DFT results

[optB86b-vdW] C15b Ni5Zr: longitudinal sound speed = 6.07 km s⁻¹, transverse sound velocity = 3.25 km s⁻¹, θD = 468 K [measured: Debye temperature 485 K (AuBe5 type)]
[PBE+U] rutile CrO2 (P42/mnm, No. 136): longitudinal sound speed = 8.54 km s⁻¹, transverse sound velocity = 4.70 km s⁻¹, θD = 714 K
[optB88-vdW] fluorite-type PbF2: longitudinal sound speed = 3.65 km s⁻¹, transverse sound velocity = 1.71 km s⁻¹, θD = 220 K [measured: longitudinal speed of sound 3.431 km/s (fluorite, 300 K, Hill average of single-crystal elastic constants, ultrasonic pulse), transverse speed of sound 1.7 km/s (fluorite, single crystal, 298 K, Hill average of single-crystal constants, resonance), Debye temperature 218.8 K (fluorite, single crystal, 298 K, from elastic constants, from Hill average velocities, resonance)]
[PBEsol] marcasite-type RuSb2: longitudinal sound speed = 5.18 km s⁻¹, transverse sound velocity = 3.05 km s⁻¹, θD = 360 K [measured: Debye temperature 359 K (single crystal, calorimetric, specific heat)]
[LAK] AlCr2C MAX phase (P63/mmc, No. 194): longitudinal sound speed = 7.60 km s⁻¹, transverse sound velocity = 4.83 km s⁻¹, θD = 694 K [measured: longitudinal speed of sound 7.215 km/s (polycrystal, ultrasonic speeds of sound), transverse speed of sound 4770 m/s (211 MAX phase), Debye temperature 644 K (polycrystal, from elastic constants, ultrasonic speeds of sound)]
[r2SCAN+rVV10] type-I clathrate K4Si23: longitudinal sound speed = 8.14 km s⁻¹, transverse sound velocity = 4.95 km s⁻¹, θD = 598 K [measured: Debye temperature 577 K (type-I clathrate)]
[PBE+D3] fluorite-type CoSi2 (Fm-3m, No. 225): longitudinal sound speed = 7.57 km s⁻¹, transverse sound velocity = 3.78 km s⁻¹, θD = 542 K [measured: Debye temperature 520 K (calorimetric, low-temperature specific heat)]
[LAK] orthorhombic FeSi2: longitudinal sound speed = 8.78 km s⁻¹, transverse sound velocity = 5.42 km s⁻¹, θD = 770 K [measured: Debye temperature 630 K (0 K, calorimetric, heat capacity)]
[PBE+D3] rhombohedral OsCa3LiO6 (R-3c, No. 167): longitudinal sound speed = 6.00 km s⁻¹, transverse sound velocity = 3.37 km s⁻¹, θD = 487 K
[BEEF-vdW] cubic NaBrO3 (P213, No. 198): longitudinal sound speed = 3.77 km s⁻¹, transverse sound velocity = 2.20 km s⁻¹, θD = 287 K [measured: longitudinal speed of sound 3.945 km/s (cubic, single crystal, 300 K, Hill average of single-crystal constants, adiabatic, ultrasonic pulse), transverse speed of sound 2.236 km/s (cubic, single crystal, 300 K, Hill average of single-crystal constants, adiabatic, ultrasonic pulse), Debye temperature 300 K (300 K, from elastic constants, Hill average from single-crystal elastic constants, ultrasonic pulse)]
[AM05] spinel Cr2FeS4: longitudinal sound speed = 5.64 km s⁻¹, transverse sound velocity = 3.04 km s⁻¹, θD = 399 K [measured: Debye temperature 250 K (cubic spinel, Moessbauer Debye temperature, Moessbauer spectroscopy)]
[PBE+D3] Mo: longitudinal sound speed = 6.59 km s⁻¹, transverse sound velocity = 3.53 km s⁻¹, θD = 471 K [measured: longitudinal speed of sound 6250 m/s (298 K), transverse speed of sound 3350 m/s (298 K), Debye temperature 450 K (compiled low-temperature limit)]